Calculated properties

* Hg2SeTe (R3m): PBE+D4 volume per atom 32 Å³/atom
* tetragonal K<sub>2</sub>HF (P4/mmm): r2SCAN (remark: doubtful) effective mass of electrons 0.75 m_0
* trigonal NiTeSe (P3m1), +2% uniaxial strain along [0001], other dimensions held: WC density of states within about 0.2 eV of the Fermi energy 0.487 states/eV per atom, average Fermi velocity 5.388 10⁵ m/s
* Tl2InVF6 (Fm-3m): PBEsol density of states within about 0.2 eV of the Fermi energy 0.745 states/eV per atom, spin polarization near E<sub>F</sub> 100 %, largest on-site spin moment 1.787 Bohr magnetons
* orthorhombic Hf<sub>3</sub>P<sub>2</sub>Se<sub>2</sub>S (Amm2): PBE volume per atom 20 Å³/atom
* monoclinic molybdenum diphosphide (C2/m): vdW-DF-C09 (remark: doubtful: it includes the strain energy of another functional's geometry) formation energy per atom -0.6 eV per atom
* trigonal Ir<sub>2</sub>TlGe<sub>2</sub> (P-3m1), on the lattice of Ir2TlSi2: PBEsol total DOS at the Fermi energy 0.233 states/eV per atom
* trigonal ScCu<sub>2</sub>InO<sub>4</sub> (P-3m1), -2% biaxial strain in the (0001) plane: PBE calculated band gap E<sub>g</sub> 0.6 eV
* orthorhombic Ga<sub>3</sub>Al<sub>3</sub>N<sub>4</sub>As<sub>2</sub> (Pmm2): PBEsol formation energy per atom -0.6 eV per atom
* orthorhombic anhydrous magnesium sulfate (Cmcm): PBEsol volume per atom 12 Å³/atom; vs measured: volume 10.96 Å³/atom (4 K, diffraction)
* tetragonal MnPdNi<sub>6</sub> (P4/mmm): r2SCAN magnetic moment per atom 1.0 μB per atom
* 4H-carborundum, started as P63mc (form 1): Tersoff (force field) volume per atom 10 Å³/atom; vs measured: SiC (24-layer polytype, R3m): volume 10.37 Å³/atom (diffraction)
* trigonal WMoSSe<sub>3</sub> (P3m1): r2SCAN+rVV10 calculated band gap E<sub>g</sub> 0.8 eV
* tetragonal niobium tetratelluride (P4/mcc): PET-OMat-S (machine-learned potential) bulk elastic modulus 25 GPa
* Hf3ZrO8 (Amm2), +0.75% biaxial strain in the (001) plane: SevenNet-0+D3(BJ) (machine-learned potential) volume per atom 11 Å³/atom
* tetragonal ordered ZnTe<sub>0.5</sub>Se<sub>0.5</sub> (P-4m2), +0.5% biaxial strain in the (100) plane: HSE06@PBE calculated band gap E<sub>g</sub> 1.6 eV; vs measured: unstrained ZnTe0.5Se0.5 (alloy, F-43m): band gap 2.3 eV
* monoclinic rubidium niobate (Pm), on the lattice of KNbO3: PBEsol mean nearest-neighbour (NN) spacing 2.084 Å, mean Rb-site bond distance (CN = 12) 2.831 Å
* tetragonal NiRu (P4/mmm): WC density of states within about 0.2 eV of the Fermi energy 1.330 states/eV per atom, average Fermi velocity 3.854 10⁵ m/s
* FeCoNi2 (F-43m), at 3 GPa: PBE magnetic moment per atom 1.4 μB per atom
* trigonal Pb<sub>2</sub>Si<sub>6</sub>CGe<sub>7</sub> (P3m1): PBEsol formation energy per atom 0.3 eV per atom
* trigonal ordered AlP<sub>0.5</sub>As<sub>0.5</sub> (P3m1): LDA calculated direct band gap 1.734 eV
* hexagonal Rh<sub>5</sub>B<sub>4</sub> (P6<sub>3</sub>/mmc), at 2 GPa: PBEsol volume per atom 11 Å³/atom; vs measured: Rh5B4 (P63/mmc) at ambient pressure: volume 10.72 Å³/atom (diffraction)
* Pt<sub>3</sub>SeS<sub>5</sub>, 2D slab, +1.5% biaxial strain in its plane: PBEsol (remark: doubtful) electron affinity 4.7 eV
* hexagonal Lu<sub>2</sub>GaScO<sub>6</sub> (P-6m2): HSE03 calculated band gap E<sub>g</sub> 4.5 eV